Computed values

Within r2SCAN, NiAs-type cobalt monoantimonide is found to have a quadrupole coupling size (Sb) of 143 MHz and a highest NQR line (Sb) of 42.9 MHz. Within r2SCAN, LaVOTe2 [C2/m] is found to have a quadrupole coupling size (O) of 1.20 MHz and a highest NQR line (O) of 0.322 MHz. C7H5Br2O2Re [P21/m] was studied in r2SCAN+rVV10, where its quadrupole coupling size (O) equals 0.430 MHz, its highest NQR line (O) equals 0.121 MHz, its field gradient Vzz (Br) equals 49.2 ×10²¹ V/m², its field gradient's asymmetry (Br) equals 0.06, its quadrupole coupling size (Br) equals 367 MHz and its highest NQR line (Br) equals 184 MHz. CrMnB2 [Amm2] was studied in r2SCAN, where its quadrupole coupling size (Mn) equals 10.1 MHz and its highest NQR line (Mn) equals 2.68 MHz. NaLiMn2Br6 [R3] was studied in r2SCAN+U+rVV10, where its quadrupole coupling size (Li) equals 0.0098 MHz and its highest NQR line (Li) equals 0.0049 MHz. Ni13Al4Sb2Si2O28 [C2/m] was studied in r2SCAN+U, where its quadrupole coupling size (Sb) equals 83.9 MHz, its highest NQR line (Sb) equals 22.7 MHz, its field gradient Vzz (Si) equals 0.93 ×10²¹ V/m² and its field gradient's asymmetry (Si) equals 0.15. Within r2SCAN, ScNiZn [Pnma] is found to have a quadrupole coupling size (Ni) of 17.2 MHz, a highest NQR line (Ni) of 9.27 MHz, a field gradient Vzz (Zn) of -3.99 ×10²¹ V/m², a field gradient's asymmetry (Zn) of 0.07, a quadrupole coupling size (Zn) of 11.8 MHz and a highest NQR line (Zn) of 3.52 MHz. orthorhombic potassium niobium oxide was studied in r2SCAN, where its quadrupole coupling size (Nb) equals 27.3 MHz and its highest NQR line (Nb) equals 4.34 MHz. Measurements on it find a quadrupole coupling of 23.1 MHz (for Nb, for ⁹³Nb). Within r2SCAN, PrScGe [I4/mmm] is found to have a quadrupole coupling size (Ge) of 3.41 MHz and a highest NQR line (Ge) of 0.569 MHz. Within r2SCAN+U, La2MnRhO6 [C2/m] is found to have a quadrupole coupling size (Mn) of 29.7 MHz, a highest NQR line (Mn) of 8.81 MHz, a field gradient Vzz (Rh) of -2.13 ×10²¹ V/m² and a field gradient's asymmetry (Rh) of 0.23. V6NiAu [Pm-3] was studied in r2SCAN, where its quadrupole coupling size (Ni) equals 0.536 MHz and its highest NQR line (Ni) equals 0.268 MHz. Within r2SCAN, ScCrMnC2 [C2/m] is found to have a quadrupole coupling size (Cr) of 19.0 MHz, a highest NQR line (Cr) of 10.9 MHz, a field gradient Vzz (Mn) of -4.42 ×10²¹ V/m², a field gradient's asymmetry (Mn) of 0.28, a quadrupole coupling size (Mn) of 35.3 MHz and a highest NQR line (Mn) of 10.4 MHz.